DFT results

Q: What does GGA-PBEsol give for BeZnTe₂ (Pmc2₁, No. 26)?
A: The mean atomic volume is 24.9 A^3/atom.

Q: What does GGA-PBEsol give for LaZrTe₃ (C2/m, No. 12)?
A: The mean atomic volume is 29.7 A^3/atom.

Q: What does AM05 give for CaBiSbO6 (P312)?
A: The mean atomic volume is 14.3 A^3/atom.

In experiments on HfO2 (P21/c), the volume is 11.53 Å³/atom (diffraction).
Q: What does MACE-MPA-0 (machine-learned potential) give for orthorhombic-II HfO₂?
A: The mean atomic volume is 10.1 A^3/atom.